Calculated properties

aluminum arsenide (AlAs) [Imm2, orthorhombic], point defect Pb_Al, 1-in-16 doping, with -1.5% equibiaxial strain parallel to (110); PBEsol (remark: doubtful: the moment doesn't fit the electron count, so bands are partly filled on this k-mesh); theoretical largest energy gap near the Fermi level: 0.635 eV; theoretical E_LUMO − E_HOMO: 0.000 eV [observed: undoped AlAs (cubic, F-43m): band gap = 2.16 eV (indirect)]
Na4HgP2 [R-3m, rhombohedral], point defect C_P, site fraction 1/8; PET-OMat-S (machine-learned potential); substitution energy: 4.4 eV
CdI2-type ferrous bromide, two-dimensional structure, layer count 4; rev-vdW-DF2; total magnetic moment per atom: 1.3 μ_B/atom
face-centered cubic tin, (111)-oriented surface, 8.2 Å thick; PBEsol; vacuum work function: 3.7 eV [observed: Sn (A5, I41/amd): work function = 4.31 eV (photoelectric)]
NaBiZr2O6 [C2/m]; PBE (remark: doubtful); ΔEf: -2.5 eV/atom
cadmium(II) iodide (CdI2) [R-3m, rhombohedral], two-dimensional structure, layer count 2; PBE+D3; theoretical direct gap Eg,dir: 2.586 eV [observed: CdI2 (P63mc): smallest direct gap = 3.8 eV (at an unstated temperature, by optical reflectivity, on a single crystal)]
rock-salt zirconium monocarbide; PBE; a-axis length: 4.711 angstrom; ρ: 6.560 g/cm^3; nearest-neighbor distance averaged over all atoms: 2.355 angstrom; shortest interatomic contact: 2.355 angstrom [observed: a = 4.694 Å, density = 6.56 g/cm³ (cubic, theoretical density)]
Ta, (110) film, about 14 Å thick, with W for the outermost Ta; r2SCAN; vacuum work function: 4.8 eV